Calculated properties

- CoFe in P21/m, monoclinic, (010) face, 12.0 Å thick film: DFT-PBE work function Φ 4.8 eV
- Ba2HfPbO6 in P4/mmm, tetragonal: DFT-PBE (remark: doubtful: it includes the strain energy of another functional's geometry) formation energy -2.5 eV/atom
- InAs in P3m1, under +2% of biaxial strain in the (0001) plane: DFT-PBEsol cell length a 4.382 angstrom, unit-cell edge length c 6.977 angstrom
- ordered Ge0.5Si0.5O2 in I41md, tetragonal: RPBE mean atomic volume 9 A^3/atom
- ordered AlP0.25As0.5Sb0.25 in P-42m, tetragonal: HSE06+D3(BJ)-ATM calculated electronic band gap 1.2 eV
- hexagonal Na3Sb in P63/mmc, hexagonal, (0001) face, 14.2 Å thick film: DFT (r2SCAN) valence band maximum below the vacuum level 2.9 eV [experiment: Na3Sb (P63/mmc): ionisation energy = 3.1 eV (film, photoelectric threshold energy, photoemission threshold)]
- Cd2ZnS2Se in Imm2, orthorhombic: DFT-PBE mean atomic volume 25 A^3/atom
- half-Heusler YPtSb, (110) face, 13.9 Å thick film: DFT (r2SCAN) surface energy σ 1.2 J/m^2
- NbVO5 in Cm: DFT-PBEsol mean atomic volume 13 A^3/atom
- 2H-NbS2, two-dimensional crystal, thickness of 2 layers: PBE+D3(BJ) energy of cleavage 0.5 J/m^2
- AlBN2, sheet: hybrid DFT (HSE06) calculated largest E_g near the Fermi energy 4.510 eV, calculated highest occupied to lowest unoccupied eigenvalue gap 4.510 eV
- ScInGa2Al4O12 in P1: MACE-MPA-0 (machine-learned potential) formation energy -2.7 eV/atom
- Cd3SeS2 in Imm2, orthorhombic, (100) face, 6.3 Å thick film: DFT-PBEsol valence band maximum below the vacuum level 5.8 eV
- CuZn in R-3m, rhombohedral, (10-10) face, 3.8 Å thick film: WC work function Φ 4.2 eV
- alpha-Rh2O3, (0001) face, 4.7 Å thick film: WC work function Φ 5.2 eV
- ordered Hf0.5Ti0.5Si in P21/m, monoclinic, silicon-site arsenic (next to 4 Hf, 2 Si and 3 Ti), sublattice concentration 1/16: DFT-PBE ΔE_sub 0.5 eV
- ordered YSc3Al0.5Ga0.5N5 in P1, triclinic: DFT-PBE (remark: doubtful: it includes the strain energy of another functional's geometry) formation energy -1.5 eV/atom
- Nb3B2 in P4/mbm, tetragonal, (100) face, 6.2 Å thick film: DFT-PBEsol surface energy σ 3.5 J/m^2
- HfThSi2O8 in I-4m2, tetragonal, (100) face, 3.4 Å thick film: DFT (r2SCAN) E_vac − E_CBM 3.0 eV
- CoAgAl2 in P4mm, tetragonal, (110) face, 4.5 Å thick film: DFT-PBEsol total magnetic moment per atom 0.0 μB/atom
- KPb2 in Fd-3m, cubic: PET-OMat-S (machine-learned potential) mean atomic volume 37 A^3/atom [experiment: KPb2 (P63/mmc): volume = 34.44 Å³/atom (diffraction)]
- wurtzite GaSb in P63mc, hexagonal, (10-10) face, 15.2 Å thick film: DFT-PBE E_vac − E_CBM 4.0 eV [experiment: GaSb (zinc blende, F-43m): electron affinity = 4.06 eV]
- tetragonal YOCl, (100) face, 9.8 Å thick film: PBE0@PBE valence band maximum below the vacuum level 7.5 eV
- fcc Cu, (110) face, 8.9 Å thick film: DFT-PBEsol mean nearest-neighbor separation 2.471 angstrom, z_max − z_min of the slab's atomic positions 7.424 angstrom, smallest interatomic separation 2.457 angstrom
- IrPtNi2Si4 in Pm, monoclinic, neutral nickel vacancy (site 1 of 2), 32-atom supercell, referenced to the pure elements: DFT (r2SCAN) (remark: doubtful: it includes the strain energy of another functional's geometry) ΔE_f 2.1 eV
- theta-CuGa2, (001) face, 17.3 Å thick film: PW91 work function Φ 4.7 eV
- layered LiMoO2 in R-3m, rhombohedral, (11-20) face, 8.3 Å thick film: revPBE density of states N(E) averaged over approximately E_F ± 0.2 eV 0.311 states/eV per atom
- CuPt-ordered InGaP2 in R3m, neutral In-on-P antisite (next to 1 Ga and 3 In), 28-atom cell: DFT-PBEsol (remark: doubtful) total spin magnetic moment of the cell 0.119 μB, largest local spin magnetic moment μ_spin 0.017 μB
- Hf3Ge2 in P4/mbm, tetragonal, germanium-site tin, sublattice concentration 1/12: DFT-PBEsol ΔE_sub 1.1 eV
- PtSe2, two-dimensional crystal: DFT-PBEsol valence band maximum below the vacuum level 5.7 eV
- Ta2NbC3 in C2/m, monoclinic, (100) face, 6.7 Å thick film: DFT (r2SCAN) work function Φ 3.4 eV
- NiPS3 in C2/m, monoclinic: PBE+D3(BJ) cell length a 5.748 angstrom, b 9.960 angstrom, unit-cell edge length c 6.446 angstrom [experiment: a = 5.812 Å (on the paper's own axes)]